We ran GGA-PBEsol on a (001)-oriented Mo1 Pt1 surface (space group Pmma, #51) (slab thickness = 9.8 Å) and found that its work function is 5.22 eV.

When the (110) surface of RuRhAl2 (space group P4/mmm) (6.3 Å film) is calculated with r²SCAN, the work function is 4.74 eV.

We ran r2SCAN+D3(BJ) on a 2D form of Se4 Ti1 Zr1 (space group P2/m, #10) (thickness of 3 layers) and found that its work function is 5.44 eV.

When a film, in (101) orientation, of Fe1 Ni1 (ca. 10 Å thick, outermost iron exchanged for platinum) is calculated with GGA-PBEsol, the work function is 5.39 eV.

When the (110) surface of LaPtGe (space group I41md) (6.0 Å film) is calculated with r2SCAN+SOC, the work function is 3.54 eV.

We ran GGA-PBEsol on a (100)-oriented bct indium surface (slab thickness = 13.4 Å) and found that its work function is 3.99 eV. As measured, In (I4/mmm) has a work function of 4.12 eV.

We ran GGA-PBEsol on a (10-10)-oriented In1 Y2 surface (space group P63/mmc, #194) (slab thickness = 4.6 Å) and found that its work function is 3.28 eV.

We ran GGA-PBE on a (010)-oriented C1 N2 Nb2 W1 surface (space group Amm2, #38) (slab thickness = 8.9 Å) and found that its work function is 3.84 eV.

We ran DFT-LDA on a (001)-oriented Cl1 V2 surface (space group C222, #21) (slab thickness = 17.2 Å) and found that its work function is 4.88 eV.

When a 2D form of Pb1 Se2 Sn1 Te1 (space group R3m, #160) (thickness of 2 layers) is calculated with DFT-LDA (remark: doubtful), the work function is 5.57 eV.

When a (0001)-oriented Hf1 Ti3 surface (space group P63/mmc, #194) (slab thickness = 9.3 Å) is calculated with r²SCAN, the work function is 4.47 eV.

When a (100)-oriented Co2 Hf1 Si2 surface (space group I4/mmm, #139) (slab thickness = 3.7 Å) is calculated with GGA-PBE, the work function is 4.68 eV.